| Compound | Space group | Case | measured | Theory | Average volume per atom [A^3/atom] |
|---|---|---|---|---|---|
| spinel Al2CdS4 | - | - | Al2CdS4 (I-4): volume = 22.82 Å³/atom (diffraction) | DFT-PBEsol | 19 |
| CrFeNi2 | P4mm | - | - | MEAM (force field) | 11 |
| GaFe2As | P2_1, no. 4 | (001)-plane biaxial strain: +2% | - | DFT (LDA) | 12 |
| ZnK3H5 | I4/mcm, no. 140 | (001)-plane biaxial strain: +0.75% | unstrained ZnK3H5 (I4/mcm): volume = 17.83 Å³/atom (diffraction) | PET-MAD-S 1.6 (machine-learned potential) | 17 |
| Sn5Ge7 | C2, no. 5 | - | - | revTPSS | 24 |
| TaPb2YO6 | Amm2, no. 38 | +3% uniaxial deformation along [010] | - | PW91 | 16 |
| NbTa3C4 | Cmmm, no. 65 | (001)-plane biaxial strain: +1% | - | DFT-PBEsol | 11 |
| GeSc2Te4 | I-4m2, no. 119 | - | - | MACE-MPA-0 (machine-learned potential) | 30 |
| hexagonal La2O3 | P-3m1 | +1.5% biaxial strain in the (0001) plane | unstrained La2O3 (Ia-3): volume = 18.62 Å³/atom (diffraction) | DFT-PBEsol | 16 |
| VTi2ZrC4 | Pmmm, no. 47 | (001)-plane biaxial strain: -1.2% | - | GFN1-xTB (tight binding) | 10 |
| VBaS3 | P6_3/mmc, no. 194 | - | volume = 22.06 Å³/atom (diffraction) | PET-OMat-S (machine-learned potential) | 22 |
| CoSn | P63/mmc | - | - | DFT-PBE | 18 |